{"compound": "BeHg3S4", "space_group": "R3m", "method": "HSE", "a-axis lattice constant [Å]": 3.985, "unit-cell parameter c [Å]": 40.06, "calculated density [g/cm3]": 6.682, "mean distance to the closest neighbouring atom [Å]": 2.366}
{"compound": "C6H2Cl2O4", "space_group": "P21/c", "method": "HSE06+D3", "a-axis lattice constant [Å]": 7.631, "lattice parameter b [Å]": 5.448, "unit-cell parameter c [Å]": 10.41, "calculated density [g/cm3]": 1.949, "mean distance to the closest neighbouring atom [Å]": 1.255, "cell angle beta (conventional cell) [deg]": 124.7, "lab value": "a = 7.534 Å (single crystal, 100 K, single-crystal X-ray diffraction, on the paper's own axes)"}
{"compound": "V5Ge", "space_group": "Cmmm", "system": "-0.75% biaxial strain in the (100) plane", "method": "r²SCAN", "a-axis lattice constant [Å]": 4.164, "lattice parameter b [Å]": 12.23, "unit-cell parameter c [Å]": 3.123, "calculated density [g/cm3]": 6.837, "mean distance to the closest neighbouring atom [Å]": 2.544, "distance from vanadium to the closest atom in its first coordination shell [Å]": 2.514}
{"compound": "wurtz-kesterite Ag2S4SiZn", "system": "+1.5% uniaxial strain parallel to [001]", "method": "HSE", "a-axis lattice constant [Å]": 6.451, "lattice parameter b [Å]": 6.564, "unit-cell parameter c [Å]": 10.35, "calculated density [g/cm3]": 4.282, "mean distance to the closest neighbouring atom [Å]": 2.263, "distance from silicon to the closest atom in its first coordination shell [Å]": 2.131, "lab value": "unstrained Ag2S4SiZn (monoclinic, Pc): density 4.366 g/cm³ (calculated from X-ray cell)"}
{"compound": "Ac2I2Si", "space_group": "P-3m1", "system": "+2% (0001) biaxial strain", "method": "rev-vdW-DF2", "a-axis lattice constant [Å]": 4.717, "unit-cell parameter c [Å]": 10.81, "calculated density [g/cm3]": 5.869, "mean distance to the closest neighbouring atom [Å]": 3.293, "distance from actinium to the closest atom in its first coordination shell [Å]": 3.207, "largest Ac–ligand distance in the first coordination shell [Å]": 3.421}
{"compound": "AlCo2Sn2", "space_group": "P-3m1", "method": "r²SCAN", "a-axis lattice constant [Å]": 4.179, "unit-cell parameter c [Å]": 5.228, "calculated density [g/cm3]": 8.027, "mean distance to the closest neighbouring atom [Å]": 2.536, "distance from tin to the closest atom in its first coordination shell [Å]": 2.538, "largest Sn–ligand distance in the first coordination shell [Å]": 2.988}
{"compound": "AlCuO5Sc2", "space_group": "P3m1", "method": "r²SCAN+rVV10", "a-axis lattice constant [Å]": 3.105, "unit-cell parameter c [Å]": 12.29, "calculated density [g/cm3]": 4.215, "mean distance to the closest neighbouring atom [Å]": 1.998}
{"compound": "Au2SbSn", "space_group": "P4/mmm", "system": "-1.6% uniaxial strain parallel to [110]", "method": "r²SCAN", "a-axis lattice constant [Å]": 3.999, "unit-cell parameter c [Å]": 5.725, "calculated density [g/cm3]": 11.51, "mean distance to the closest neighbouring atom [Å]": 2.802, "distance from tin to the closest atom in its first coordination shell [Å]": 2.802, "largest Sn–ligand distance in the first coordination shell [Å]": 2.862}